Computed values

formula & symmetry & system & method & remark & result & experimental value \\
\hline
B2AsSb & R3m & - & HSE06 & - & calculated energy band gap 1.28 eV & - \\
CaAuAg3 & I4mm & - & r2SCAN & without LO-TO splitting & highest-frequency Γ mode without LO–TO splitting 170 cm⁻¹ & - \\
Gd-In compound Gd2In & P6_3/mmc & - & PBEsol & - & density of states within about 0.4 eV of the Fermi energy 1.767 states/eV per atom; spin polarization around the Fermi energy -26.35 %; max. Γ phonon freq. (computed cell) 139.3 cm⁻¹; maximum local spin moment 7.312 Bohr magnetons & - \\
Sc6Bi2SbS3 & C2/m & - & r2SCAN & - & E_f -1.47 eV atom⁻¹ & - \\
La3RuSb & Pm-3m & - & HISS & - & θD from the mean sound velocity 193.8 K & - \\
Ba-Au compound BaAu3 & R-3m & - & r2SCAN & - & E_f -0.61 eV atom⁻¹ & - \\
TaNb5V4 & Amm2 & - & HSE12 & doubtful: it relaxed to a cell whose proportions differ from the given one's by over 8% & density of states within about 0.4 eV of the Fermi energy 0.962 states/eV per atom; mixing energy relative to Ta3V2 and Nb3V2 in the I4/mmm structure 1.981 meV per atom & - \\
ordered Cd0.25Hg0.75Se0.5Te0.5 & Cmm2 & - & mBJ & - & hole eff. mass (directional harmonic avg.) 0.107 m0 & - \\
yttrium osmium germanide (YOsGe3) & I4mm & - & optB88-vdW+U & - & average volume per atom 19.8 Å³ per atom & - \\
lanthanum scandium antimonide (LaScSb) & P4/nmm & - & r2SCAN & - & average volume per atom 28.7 Å³ per atom & - \\
Ba-Rh-Cu compound BaRh2Cu & R-3m & - & PET-OMAD-S (machine-learned potential) & - & average volume per atom 22.2 Å³ per atom & - \\
zinc titanium tin oxide (Zn2TiSnO6) & R3 & - & HSE06 & - & wavenumber of the lowest-lying optical phonon at the Brillouin zone centre (negative if imaginary) 115.1 cm⁻¹ & - \\
rhombohedral BaTiO3 & R3m & +1% (10-10) biaxial strain & r2SCAN & without LO-TO splitting & highest-frequency Γ mode without LO–TO splitting 539 cm⁻¹ & unstrained BaTiO3 (R3m): highest zone-centre phonon = 522 cm⁻¹ (single crystal, Raman scattering) \\
titanium palladium silicide (TiPd5Si4) & P4/mmm & - & r2SCAN+D3(BJ)-ATM & - & magnetic moment per atom 0.12 μB/atom & - \\
SrZrPb2O7 & C2 & - & MS2 & - & CBM effective mass 0.36 m0 & - \\
Pt-Au-Zn compound Pt3AuZn2 & P4/mmm & - & SOGGA & - & density of states within about 0.4 eV of the Fermi energy 0.334 states/eV per atom & - \\
InAl5P4As2 & P3m1 & - & PBEsol & - & wavenumber of the lowest-lying optical phonon at the Brillouin zone centre (negative if imaginary) 38.14 cm⁻¹ & - \\
SnMoS3Te & P3m1 & - & r2SCAN+rVV10 & - & crystal density 5.523 g cm⁻³; mean NN distance 2.561 Å; lattice parameter a 3.474 Å; lattice parameter c 12.62 Å; average of the 6 shortest interatomic distances from the Sn site 2.577 Å & - \\
CdPb2S3 & Immm & - & PBEsol & without LO-TO splitting & highest-frequency Γ mode without LO–TO splitting 235 cm⁻¹ & - \\
Sr3S2Se & P-3m1 & - & PBEsol & - & elastic constant C13 34.07 GPa; elastic constant C33 82.82 GPa; elastic constant C44 41.44 GPa; ν (Hill average) 0.234; aggregate compressional wave velocity VP 4.812 km/s; aggregate shear-wave velocity VS 2.837 km/s & - \\
lithium vanadium telluride (Li3VTe4) & P-43m & - & rev-vdW-DF2 & - & elastic constant C44 1.37 GPa; ν (Hill average) 0.344 & - \\
ordered Cd0.5Zn0.5S0.5Se0.5 & P3m1 & -2.4% (0001) biaxial strain & SCAN0 & - & calculated minimum direct band gap 3.070 eV & Cd0.5Zn0.5S0.5Se0.5 (wurtzite, P63mc): band gap = 2.45 eV (film, 300 K, optical transmission) \\
AlB2-type ScZn2 & - & - & HSE06 & - & density of states within about 0.4 eV of the Fermi energy 0.494 states/eV per atom & - \\
CsLiCdF6 & P312 & - & r2SCAN & - & E_f -2.07 eV atom⁻¹ & - \\